First-principles data

r2SCAN+rVV10 gives La<sub>4</sub>Pd<sub>2</sub>ThTe<sub>8</sub> (space group I-4) a calculated E<sub>g</sub> of 1.16 eV. HSE06 hybrid DFT gives chalcopyrite AgAlS<sub>2</sub> a calculated E<sub>g</sub> of 3.19 eV. In the lab, AgAlS2 (I-42d) shows a band gap of 3.13 eV (single crystal, room-temperature gap). DD-r2SCANH with spin-orbit coupling gives LiBiO<sub>3</sub> (space group Pnna) a calculated E<sub>g</sub> of 3.02 eV. In experiments on LiBiO3 (Pccn), the optical gap is 1.63 eV (diffuse reflectance). DD-r2SCANH with spin-orbit coupling predicts that monoclinic AlNbO<sub>4</sub> (space group C2/m) has a calculated E<sub>g</sub> of 6.27 eV. r2SCAN+rVV10 predicts that Cd<sub>4</sub>AlCrO(BF<sub>4</sub>)<sub>4</sub>F<sub>11</sub> (space group P1) has a calculated E<sub>g</sub> of 1.12 eV. r2SCAN meta-GGA predicts that BaYCuSe<sub>3</sub> (space group Cmcm) has a calculated E<sub>g</sub> of 1.24 eV. G0W0 with spin-orbit coupling gives RbAuO2 (space group Cmcm) a calculated E<sub>g</sub> of 4.11 eV. HSE06 hybrid DFT predicts that Sr12Al14O32Te (space group I-4) has a calculated E<sub>g</sub> of 2.55 eV. HSE06 hybrid DFT predicts that alpha-quartz BeF<sub>2</sub> (space group P3<sub>1</sub>21) has a calculated E<sub>g</sub> of 11.06 eV. HSE06 hybrid DFT gives MgCd<sub>2</sub>Te<sub>3</sub> (space group Cc) a calculated E<sub>g</sub> of 2.15 eV. r2SCAN meta-GGA predicts that Cd<sub>4</sub>Al<sub>6</sub>O<sub>13</sub> (space group R-3) has a calculated E<sub>g</sub> of 1.91 eV. r2SCAN meta-GGA gives Ba<sub>3</sub>Pt<sub>7</sub>Au<sub>8</sub> (space group Cmmm) a calculated E<sub>g</sub> of 0.00 eV.